First-principles data

We ran HSE06 hybrid DFT on Mg4CoIn7Sn4As16 (I-4) and found that its theoretical band gap is 0.00 eV. We ran r2SCAN meta-GGA on the (-111) surface of Mg2Ag6Ga3 (P-1) and found that its surface energy is 0.85 J/m2. We ran band alignment (HSE06, as a correction to r2SCAN+rVV10) on a (001) slab of TiSn3O8 (Immm) and found that its margin for making hydrogen at pH 7 by HSE06 is -0.69 eV, its margin for making oxygen at pH 7 by HSE06 is 3.39 eV and its limiting margin for splitting neutral water by HSE06 at the most stable face is -0.69 eV. We ran r2SCAN meta-GGA on a (131) slab of Ti3ON (C2/m) and found that its work function is 2.93 eV. When ScZr2Sb (I-4) is calculated with r2SCAN meta-GGA (remark: the magnetic order is undecided), the net moment is 0.14 μB/atom. We ran r2SCAN+rVV10, against HSE06's band edges on an oxygen interstitial defect (O_{i}) in AgIn3As2Te2 (P-4m2) and found that its defect's acceptor level, above the valence-band top is 0.38 eV and its defect's deepest level, from the nearer band edge is 0.03 eV. When a (021) slab of La2Ga4O9 (Pbam) is calculated with r2SCAN meta-GGA (remark: perhaps lowered by a distortion), the surface energy is 0.99 J/m2. We ran r2SCAN meta-GGA on a (201) slab of Mn3Ga4 (C2/m) and found that its surface energy is 1.21 J/m2. We ran r2SCAN meta-GGA on Th2Pd2Bi (P4/mbm) and found that its shear modulus is 28 GPa and its Young's modulus is 78 GPa. When a (012) slab of Ni3PdSi4 (P21/m) (spin-unpolarized) is calculated with r2SCAN meta-GGA, the surface energy is 1.54 J/m2. We ran HSE06 hybrid DFT on LiInSiSe4 (I-4) and found that its theoretical band gap is 2.89 eV. When LiGe2N3 (Cmc21) is calculated with HSE06+D3, the theoretical band gap is 4.60 eV. Experimentally, it has a band gap of 3.9 eV (powder, diffuse reflectance).